{"compound": "niobium subcarbide", "space_group": "P-3m1, no. 164", "method": "rSCAN", "density of states within about 0.2 eV of the Fermi energy [states/eV per atom]": 0.326, "mean Fermi velocity ⟨vF⟩ [10⁵ m/s]": 3.395}
{"compound": "Zr4N3", "space_group": "R-3m, no. 166", "method": "HSE06", "density of states within about 0.2 eV of the Fermi energy [states/eV per atom]": 0.375}
{"compound": "HfGeN2O", "space_group": "I4mm", "system": "on the lattice of HfZrN2O", "method": "MS0", "density of states within about 0.2 eV of the Fermi energy [states/eV per atom]": 0.074}
{"compound": "Ga2NP", "space_group": "R3m, no. 160", "method": "optB88-vdW", "density of states within about 0.2 eV of the Fermi energy [states/eV per atom]": 0.081}
{"compound": "Pt7Ni2", "space_group": "P-31m, no. 162", "system": "at 2.5 GPa", "method": "HSEsol", "density of states within about 0.2 eV of the Fermi energy [states/eV per atom]": 0.496, "electron spin polarization in an energy window around EF [%]": -4.79, "maximum local spin moment [Bohr magnetons]": 1.440}
{"compound": "PtIr", "space_group": "Pmmn, no. 59", "method": "r2SCAN", "density of states within about 0.2 eV of the Fermi energy [states/eV per atom]": 1.056, "mean Fermi velocity ⟨vF⟩ [10⁵ m/s]": 4.202, "Drude plasma energy ħω_p averaged over directions [eV]": 6.936, "orientationally averaged ρλ figure of merit [10⁻¹⁶ Ω m²]": 5.701}
{"compound": "NbNi2Si2", "space_group": "I4/mmm", "method": "HSE06", "density of states within about 0.2 eV of the Fermi energy [states/eV per atom]": 0.289, "Hill shear modulus [GPa]": 96.07, "polycrystalline Young's modulus (Hill) [GPa]": 250.4, "elastic stiffness constant C11 [GPa]": 301.0, "elastic stiffness constant C12 [GPa]": 160.1, "elastic stiffness constant C13 [GPa]": 162.9}
{"compound": "CaNi2As2", "space_group": "I4/mmm", "measured": "plasma energy 4.34 eV (single crystal, in the basal plane, 300 K, ab-plane reflectance)", "method": "PBEsol", "density of states within about 0.2 eV of the Fermi energy [states/eV per atom]": 0.498, "Drude plasma energy ħω_p averaged over directions [eV]": 4.769, "intraband plasma frequency ωp (E ∥ ab) [eV]": 4.224, "Drude plasma frequency for light polarized along c [eV]": 5.705, "orientationally averaged ρλ figure of merit [10⁻¹⁶ Ω m²]": 12.15, "basal-plane resistivity scaling figure of merit (ρ0λ) [10⁻¹⁶ Ω m²]": 14.66}
{"compound": "Pt2InSn", "space_group": "P4/mmm", "method": "LDA", "density of states within about 0.2 eV of the Fermi energy [states/eV per atom]": 0.325, "mean Fermi velocity ⟨vF⟩ [10⁵ m/s]": 8.736}
{"compound": "Ge5C3", "space_group": "P-4m2, no. 115", "method": "HLE17", "density of states within about 0.2 eV of the Fermi energy [states/eV per atom]": 0.239}
{"compound": "SrAlO3", "space_group": "Pm-3m", "method": "OFR2", "density of states within about 0.2 eV of the Fermi energy [states/eV per atom]": 0.756}
{"compound": "Sc6Ga2O", "space_group": "Fm-3m, no. 225", "system": "on the lattice of Sc6Al2O", "method": "r2SCAN", "density of states within about 0.2 eV of the Fermi energy [states/eV per atom]": 1.063}